{"formula": "Nd10OSe14", "sg": "No. 142", "xc": "r2SCAN", "remark": "4f levels left out", "theoretical smallest direct gap [eV]": 1.79}
{"formula": "gamma-titanium monoaluminide", "sg": "No. 123", "xc": "r2SCAN", "C33 [GPa]": 170, "C44 [GPa]": 123, "C66 [GPa]": 49.2}
{"formula": "orthorhombic silver metaniobate", "sg": "No. 57", "case": "based on the r2SCAN crystal structure", "xc": "r²SCAN with spin-orbit coupling", "theoretical energy band gap [eV]": 2.05, "observed": "band gap = 2.8 eV (polycrystal, UV-vis absorption)"}
{"formula": "anhydrous lithium hydroxide (LiOH)", "sg": "No. 129", "xc": "r²SCAN+rVV10", "unit-cell parameter a [Å]": 3.497, "lattice constant c [Å]": 4.170, "observed": "a = 3.56 Å (PbO type)"}
{"formula": "Ti2GaN", "sg": "No. 194", "xc": "HSE06", "atomic volume [Å³ per atom]": 12.8}
{"formula": "calcium pyrotantalate (Ca2Ta2O7)", "sg": "No. 5", "xc": "PBE+D3", "atomic volume [Å³ per atom]": 12.9, "observed": "Ca2Ta2O7 (Fd-3m): volume = 12.67 Å³/atom (diffraction)"}
{"formula": "filled skutterudite LaRu4Sb12", "xc": "AM05", "B0 [GPa]": 106, "observed": "bulk modulus = 98 GPa"}
{"formula": "D023 hafnium trialuminide", "xc": "PBE0", "atomic volume [Å³ per atom]": 17.0}
{"formula": "kosmochlor (NaCrSi2O6)", "xc": "revPBE", "B0 [GPa]": 112, "observed": "bulk modulus = 127.5 GPa (single crystal, single-crystal X-ray P-V data to 9.28 GPa)"}
{"formula": "LiBaB9O15", "sg": "No. 167", "xc": "BEEF-vdW", "E_f [eV per atom]": -2.53}
{"formula": "Zn2In2S5", "sg": "No. 160", "xc": "vdW-DF3-opt2", "E_f [eV per atom]": -0.65}
{"formula": "tellurantimony (diantimony tritelluride)", "xc": "SCAN", "longitudinal sound velocity [km/s]": 2.27, "shear-wave speed [km/s]": 1.37, "Debye temperature [K]": 125, "observed": "longitudinal speed of sound = 2900 m/s, or 2.9 km/s (bulk reference value), transverse speed of sound = 1.75 km/s (polycrystal, 300 K, resonant ultrasound), Debye temperature = 160 K (approximate value)"}